Calculated properties

formula  symmetry  case  method  result  experiment
trigonal MoTiC  P3m1  Mo_i[0] center, supercell size: 27 atoms  GGA-PBEsol  density of states within about 0.4 eV of the Fermi level 0.468 states/eV per atom  -
SnGe  P3m1  -  optB88-vdW  density of states within about 0.4 eV of the Fermi level 0.159 states/eV per atom  -
CuCo2BiO4  P-1  Mn substituting for Cu, 1 in 4  GGA-PBE  density of states within about 0.4 eV of the Fermi level 0.291 states/eV per atom; spin polarisation near the Fermi level 8.69 %; net spin moment of the cell 3.469 μB; largest spin moment on one atom 3.844 μB  -
tetragonal AgLi  P4/mmm  -  LAK  density of states within about 0.4 eV of the Fermi level 0.288 states/eV per atom; Drude plasma energy (mean over directions) 7.351 eV; Drude plasma energy (in the basal plane) 7.357 eV; Drude plasma energy (along c) 7.338 eV; resistivity times mean free path, ρλ (mean over directions) 10.47 10⁻¹⁶ Ω m²; resistivity times mean free path, ρλ (in the basal plane) 10.50 10⁻¹⁶ Ω m²  -
orthorhombic AlGaPN  Pmm2  Al_i[0] center, supercell size: 32 atoms  RPBE  density of states within about 0.4 eV of the Fermi level 0.110 states/eV per atom  -
α-elemental tin  -  -  GGA-PBE  density of states within about 0.4 eV of the Fermi level 0.106 states/eV per atom; shear modulus (Hill average) 20.22 GPa; Young's modulus (Hill average) 51.00 GPa; elastic constant C11 54.38 GPa; elastic constant C12 26.20 GPa; elastic constant C44 25.75 GPa  C11 = 69 GPa (semiconducting form), C12 = 29.3 GPa (inelastic neutron scattering), C44 = 36.2 GPa (gray tin, 300 K); Sn (tetragonal, I41/amd): shear modulus = 18.4 GPa; Sn (β, I41/amd): Young's modulus = 49.9 GPa (293 K)
orthorhombic molybdenum hemicarbide  Pbcn  -  TPSS  density of states within about 0.4 eV of the Fermi level 0.542 states/eV per atom  -
1T-titanium(IV) selenide  -  Al_Ti center, 1 in every 9 substituted  optB88-vdW  density of states within about 0.4 eV of the Fermi level 0.273 states/eV per atom  -